1. monoclinic Bi₂Te₂Se (Cm): PET-OMat-S+D3(BJ) (machine-learned potential) largest normal-mode wavenumber at the simulation cell's Brillouin-zone center 152.2 1/cm, formation energy referenced to the R-3m phases of Bi₂Te₃ and Bi₂Se₃ 5.888 meV per atom
2. W2TiMoSe8 (Pmm2): GFN1-xTB (tight binding) (remark: doubtful: it relaxed to a cell whose proportions differ from the given one's by over 8%) mean atomic volume 19.0 A^3/atom
3. ScZrN (P-6m2): PBEsol (remark: without LO-TO splitting) highest phonon wavenumber at q = 0 (without LO–TO splitting) 556 1/cm
4. tetragonal ordered Ge₀.₆Sn₀.₄Se₀.₂Te₀.₈ (I4mm): PET-OMAD-S (machine-learned potential) enthalpy of formation -0.16 eV atom⁻¹
5. Mg2NiAg (P4/mmm): PBEsol+DMFT highest long-lived on-site d-electron moment in the paramagnetic (PM) phase 0.078 μB, maximum instantaneous local moment of a d shell 0.853 μB, effective mass enhancement 1.170
6. tetragonal Ti₄C₅ (I4/m): MS-B86bl (remark: doubtful: it includes the strain energy of another functional's geometry) enthalpy of formation -0.07 eV atom⁻¹
7. rhombohedral Y₂MoAl₃ (R-3m), keeping the Sc₂MoAl₃ lattice: AM05 calculated energy band gap 0.00 eV
8. trigonal SrMg₂P₂ (P-3m1): PET-MAD-S 1.6 (machine-learned potential) lattice thermal conductivity (κ_xx + κ_yy + κ_zz)/3 at 300 K 6.958 W/m-K, in-plane (⊥ c) lattice thermal conductivity at 300 K 7.561 W/m-K, lattice contribution to the c-axis thermal conductivity at 300 K 5.753 W/m-K, isotopically pure lattice thermal conductivity κ_pure at 300 K, averaged over x, y and z 7.056 W/m-K
9. rhombohedral MnSiO₃ (R-3): vdW-DF2 G_Hill 44.23 GPa, isotropic Young's modulus in the Voigt–Reuss–Hill (VRH) scheme 121.7 GPa, largest atomic spin magnetic moment 4.378 μB, polycrystalline Poisson's ratio ν (Hill average) 0.376
10. CdBeSSe (Pmn21): PET-OMat-S (machine-learned potential) enthalpy of formation -0.71 eV atom⁻¹
11. tetragonal ZrS (P4/nmm): LDA density of states within about 0.2 eV of the Fermi energy 0.652 states/eV per atom
12. tetragonal TaF₄ (I4/mmm), -3% biaxial (001) strain at constant perpendicular cell length: LDA lowest zone-centre optic mode frequency (negative when imaginary) 133.2 1/cm
13. trigonal Ca₂Cu₃ (P-3m1): WC mean atomic volume 22.7 A^3/atom
14. trigonal ordered Mg₀.₂₅Zn₀.₇₅S₀.₇₅Te₀.₂₅ (P3m1): PBEsol+D3(BJ) (remark: doubtful: it includes the strain energy of another functional's geometry) enthalpy of formation -0.75 eV atom⁻¹
15. Ba2ZnF6 (P-3m1): PET-MAD-S 1.6 (machine-learned potential) enthalpy of formation -3.71 eV atom⁻¹
16. trigonal HfNb₂VN₄ (P3m1): PET-OMat-S (machine-learned potential) bulk modulus B 293 GPa
17. rhombohedral Zr₃C₂ (R-3c): r²SCAN mean atomic volume 15.5 A^3/atom
18. hexagonal ordered Mg₀.₅Zn₁.₅Pd (P6/mmm): r²SCAN density of states within about 0.2 eV of the Fermi energy 0.304 states/eV per atom, intraband plasma frequency ω_p (isotropic average) 6.494 eV, ħω_p,ab 5.412 eV, c-axis Drude plasma frequency 8.243 eV, direction-averaged ρλ 11.31 10⁻¹⁶ Ω m², product of resistivity and electron mean free path in the ab plane 14.53 10⁻¹⁶ Ω m²
19. In7As2Sb5 (R3m), -1.5% uniaxial strain along [11-20]: revPBE0 calculated energy band gap 0.34 eV
20. cubic TiRuIrAl (F-43m): HSE06 (remark: without LO-TO splitting) highest phonon wavenumber at q = 0 (without LO–TO splitting) 335 1/cm
21. MgZn2Al2O6 (R3m): PBEsol bulk modulus B 171 GPa
22. hexagonal CdZrAg (P6₃/mmc): BLYP density of states within about 0.2 eV of the Fermi energy 0.526 states/eV per atom
23. monoclinic Na₄AuBr₂Cl (P2/m): TASK hole conductivity effective mass (directional harmonic mean) 1.055 m₀
24. hexagonal Ti₂Sn (P6₃/mmc): LDA mean atomic volume 17.1 A^3/atom; vs experiment: volume 17.81 Å³/atom (diffraction)